Simulation summary

| compound | space group | system | theory | remark | highest phonon wavenumber at q = 0 (without LO–TO splitting) [cm^-1] | experiment |
|---|---|---|---|---|---|---|
| ZrHfSiGe | Pmm2 | - | PET-OMat-S (machine-learned potential) | without LO-TO splitting | 332 | - |
| NiAl2 | P-3m1 | +1.5% biaxial strain in the (0001) plane, other dimensions held | DFT (r2SCAN) | without LO-TO splitting | 358 | - |
| gamma-indium monoselenide | - | at 3 GPa | PBE+D3(BJ) | without LO-TO splitting | 236 | InSe (gamma (layered), R3m) at ambient pressure: highest zone-centre phonon = 227 cm⁻¹ (Raman) |
| TaN (tantalum mononitride) | P6$_{3}$/mmc | - | DFT (r2SCAN) | without LO-TO splitting | 683 | - |